Simulation summary

According to PET-OMat-S (machine-learned potential), Ge2 Nb1 Ni1 Si2 in C2 (at 5 GPa) has a mean atomic volume of 14 Å3/atom.

According to PBEsol, InGa3Al2N6 in P3m1 has a mean atomic volume of 12 Å3/atom.

According to WC, PdNiGeSi in Pm (at 3 GPa) has a mean atomic volume of 14 Å3/atom.

According to r2SCAN, AgCuPdSn in R3m (at 6 GPa) has a mean atomic volume of 16 Å3/atom.

At the PET-OMat-S (machine-learned potential) level, Ge1 Si3 in P$\bar{4}$m2 (-4.5% equibiaxial strain in (001)) shows a mean atomic volume of 20 Å3/atom.

At the LDA level, stannite Cu2CdSnSe4 in I-42m (at 1 GPa) shows a mean atomic volume of 23 Å3/atom. In experiments on Cu2CdSnSe4 (I-42m) at ambient pressure, the volume is 24.26 Å³/atom (diffraction).

At the PBEsol level, Co3 Ge2 Pt1 Si2 in Pm shows a mean atomic volume of 13 Å3/atom.

At the SevenNet-l3i5+D3(BJ) (machine-learned potential) level, Hf1 Se6 Zr2 in C2/m (+2.4% strain applied along the [100] axis) shows a mean atomic volume of 25 Å3/atom.